We ran MACE-MPA-0 (machine-learned potential) on IrNi3Ge2Si2 (Pm) (+2% biaxial strain in the (001) plane) and found that its mean atomic volume is 13.8 Å^3/atom.

When SnSi3O8 (C2/m) (+2% biaxial strain in the (010) plane) is calculated with PET-OMat-S (machine-learned potential), the mean atomic volume is 9.3 Å^3/atom.

We ran PET-OMAD-S+D3(BJ) (machine-learned potential) on ClPZr (P3m1, #156) (-1.2% biaxial strain in the (0001) plane) and found that its mean atomic volume is 21.1 Å^3/atom.

We ran PBEsol on As₄Ga₈NP₃ (R3m, #160) and found that its mean atomic volume is 20.1 Å^3/atom.

We ran PBE on Ga₃InO₆ (Cm, #8) and found that its mean atomic volume is 11.9 Å^3/atom.

We ran PBE+D3(BJ) on sulfur dioxide (Pmc2₁, #26) (remark: doubtful) and found that its mean atomic volume is 14.4 Å^3/atom. In experiments on SO2 (Aea2), the volume is 18.45 Å³/atom (143 K, diffraction).

When AlGa₂InSb₄ (R3m, #160) (+3% uniaxial strain along [0001]) is calculated with PBEsol, the mean atomic volume is 30.8 Å^3/atom.

When In2PAs (P3m1) is calculated with WC, the mean atomic volume is 27.1 Å^3/atom.